DFT results

When CuIn₂AsTe₂ (space group I4̄m2) is calculated with r2SCAN+D3(BJ)-ATM (remark: doubtful: the gap is so narrow that the bands may be crossed or inverted), the calculated direct gap Eg,dir is 0.144 eV.
We ran MGGAC on BeZn3Se4 (space group Pm) (+0.8% biaxial strain in the (010) plane) and found that its calculated direct gap Eg,dir is 3.140 eV.
We ran HSE06 on CdBr₃ (space group C2) (remark: doubtful: it relaxed to a cell whose proportions differ from the given one's by over 8%) and found that its calculated direct gap Eg,dir is 3.678 eV.
When InGa₂P₂As (space group I4̄m2) (at 1.5 GPa) is calculated with HSE12, the calculated direct gap Eg,dir is 2.000 eV.
When Sc₃AlN₄ (space group Pm3̄m) (at 15 GPa) is calculated with HSE06, the calculated direct gap Eg,dir is 1.306 eV.
We ran r2SCAN on AgCNS (space group R3m) and found that its calculated direct gap Eg,dir is 3.008 eV.
We ran HSE06 on InAgSe₂ (space group P2/m) and found that its calculated direct gap Eg,dir is 0.877 eV. Experiment gives InAgSe2 (I-42d) a band gap of 1.24 eV (single crystal, 80 K, optical absorption edge).
We ran rSCAN on Na2MgZrSe4 (space group P2/m) and found that its calculated direct gap Eg,dir is 1.010 eV.
When Cs₂NbO₃F (space group I4mm) (on the lattice of Rb2NbO3F) is calculated with HSEsol, the calculated direct gap Eg,dir is 3.842 eV.
We ran HSE06 on KRbMg3GeP4 (space group P2) (+1.2% uniaxial strain along [001]) and found that its calculated direct gap Eg,dir is 2.021 eV, its E(ε) − E(0) is 0.274 meV per atom and its σ (uniaxial, tension positive) is 0.279 GPa.
When half-Heusler HfRhAs is calculated with HSE06, the calculated direct gap Eg,dir is 1.014 eV.
We ran CAM-B3LYP on ZnAlAsS (space group R3m) (on the lattice of ZnAlPS) and found that its calculated direct gap Eg,dir is 5.185 eV.
When In₂Ga₂PSbAs₂ (space group Pm) is calculated with HSE06, the calculated direct gap Eg,dir is 0.535 eV and the directional harmonic mean hole mass ⟨1/mh*⟩⁻¹ is 0.096 m0.
When chalcostibite CuSbS2 (space group Pnma) (+3.6% uniaxial strain along [100]) is calculated with TPSSh, the calculated direct gap Eg,dir is 1.471 eV. Measurements on unstrained CuSbS2 (Pnma) find a smallest direct gap of 1.6 eV (300 K, optical absorption).
We ran DD-r2SCANH on B3 MgTe (-3% biaxial strain in the (111) plane, other dimensions held) and found that its calculated direct gap Eg,dir is 4.138 eV. Experimentally, unstrained MgTe (F-43m) has a band gap of 3.5 eV (quoted in the Experimental column of Table 1).
When BaLa2O4 (space group Fd-3m) is calculated with r2SCAN50, the calculated direct gap Eg,dir is 7.757 eV.
When CuSiSbS (space group R3m) is calculated with B3PW91, the calculated direct gap Eg,dir is 2.103 eV.
When Ag₂CdSiS₂Se₂ (space group Fmm2) is calculated with r2SCANh, the calculated direct gap Eg,dir is 1.705 eV.
We ran PBE0 on Rb₂ZnSnTe₄ (space group I4̄2m) (on the lattice of Rb2ZnGeTe4) and found that its calculated direct gap Eg,dir is 2.577 eV.
We ran r2SCAN0 on RbHgBiF₆ (space group P312) and found that its calculated direct gap Eg,dir is 6.034 eV.
We ran rVV10 on S (space group Cmme) (at 0.5 GPa) and found that its calculated direct gap Eg,dir is 0.623 eV.
We ran DD-PBE0 on Cs₂CaCd₂Te₄ (space group C2/m) and found that its calculated direct gap Eg,dir is 2.602 eV.
When LiAg₂SbS₄ (space group I4̄) (+0.5% uniaxial strain along [110]) is calculated with HSE06, the calculated direct gap Eg,dir is 1.974 eV, the E(ε) − E(0) is 0.074 meV per atom and the σ (uniaxial, tension positive) is 0.213 GPa.
We ran HISS+SOC on Sb₂S₃ (space group P2₁/c) (-0.8% biaxial strain in the (010) plane) and found that its calculated direct gap Eg,dir is 2.520 eV. In experiments on unstrained Sb2S3 (Pnma), the smallest direct gap is 1.72 eV (single crystal, optical absorption).